DFT results

NbOBr2 in P-1, no. 2 | r2SCAN+D4 | mean atomic volume 23 Å³ per atom
Ba2CaF6 in Immm | r2SCAN meta-GGA | mean atomic volume 18 Å³ per atom
AlSr2SbO6 in P4/mmm, no. 123 | HSE06 hybrid DFT | mean atomic volume 12 Å³ per atom
In2CdCs in Cmcm, no. 63 | r2SCAN+rVV10 | mean atomic volume 39 Å³ per atom
Ag2KPS4 in I-42m, no. 121 | r2SCAN meta-GGA | mean atomic volume 23 Å³ per atom; vs experiment: volume = 22.56 Å³/atom (diffraction)
CsCl-type PbLi | r2SCAN meta-GGA | mean atomic volume 22 Å³ per atom; vs experiment: volume = 21.84 Å³/atom (diffraction)
InPtNa2 in F-43m, no. 216 | r2SCAN meta-GGA | mean atomic volume 20 Å³ per atom
ZrK2S3 in C2/c, no. 15 | r2SCAN+rVV10 | mean atomic volume 28 Å³ per atom
Sr3As10P4 in P21/c, no. 14 | r2SCAN+rVV10 | mean atomic volume 25 Å³ per atom
BiRbCl3F in Pmma, no. 51 | r2SCAN+rVV10 | mean atomic volume 28 Å³ per atom
Bi6PbTe10 in R-3m, no. 166 | HSE06+D3 | mean atomic volume 32 Å³ per atom; vs experiment: volume = 33.75 Å³/atom (diffraction)
Al3Ni2Ca in P6/mmm, no. 191 | DFT (PBEsol) | mean atomic volume 16 Å³ per atom
MgY2Ge2 in P4/mbm, no. 127 | DFT (PBE) | mean atomic volume 23 Å³ per atom
RhLi2H3 in Immm, no. 71 | r2SCAN meta-GGA | mean atomic volume 9 Å³ per atom
Ce2O3(CO3) in Cmcm, no spin | r2SCAN+rVV10 | mean atomic volume 11 Å³ per atom
Zr2CN4 in P-3m1, no. 164 | r2SCAN+rVV10 | mean atomic volume 12 Å³ per atom